paramontroseite vanadium dioxide, under biaxial strain of -1.2% in the (010) plane
functional: r²SCAN+rVV10
density of states within about 0.4 eV of the Fermi level: 0.398 states/eV per atom
spin polarisation near the Fermi level: 99.88 %
largest spin moment on one atom: 0.903 μB
energy relative to the unstrained cell: 1.753 meV/atom
mean in-plane stress, positive in tension: -2.381 GPa

Ba3Mg3AsP2H3 (space group R3)
functional: r²SCAN
lowest optical phonon at the zone centre (negative if imaginary): 69.49 cm⁻¹

ordered TaW0.5Mo1.5 (space group Amm2, orthorhombic)
functional: PET-MAD-S 1.6 (machine-learned potential)
bulk modulus: 186 GPa

quicklime (CaO) (space group P42/mnm, tetragonal)
functional: HSE06
volume: 18.4 Å³/atom
expt.: CaO (Fm-3m): volume = 13.97 Å³/atom (293 K, diffraction)

CaBiAsO6 (space group P312)
functional: r²SCAN
mean electronic relative permittivity: 3.954
long-wavelength refractive index (mean over directions): 1.988
birefringence (extraordinary less ordinary index): -0.320

Cs2PbCl3I (space group I4mm, tetragonal)
functional: PET-OMAD-S (machine-learned potential)
formation energy: -1.59 eV/atom

CaCuSi2 (space group P63/mmc, hexagonal)
functional: SOGGA
remark: doubtful: the k-mesh, or the interpolation on it, may be too coarse
density of states within about 0.2 eV of the Fermi level: 0.319 states/eV per atom

Ca2AgGaTe4 (space group I-42m, tetragonal)
functional: r²SCAN
remark: without LO-TO splitting
highest zone-center phonon frequency: 208 cm-1

TaPt2 (space group Immm, orthorhombic)
functional: MS2
remark: doubtful: it includes the strain energy of another functional's geometry
energy relative to the I4/mmm structure: -23.18 meV/atom

GeS2 (space group Fdd2)
functional: GAM
volume: 28.5 Å³/atom
expt.: volume = 24.82 Å³/atom (diffraction)

Ga2Se2Te (space group I41md), -2% uniaxial strain along [001]
functional: r²SCAN
remark: without LO-TO splitting
highest zone-center phonon frequency: 286 cm-1

Y2ScPt6Pd3 (space group C2/m, monoclinic), under biaxial strain of +0.75% in the (010) plane
functional: r²SCAN
volume: 16.9 Å³/atom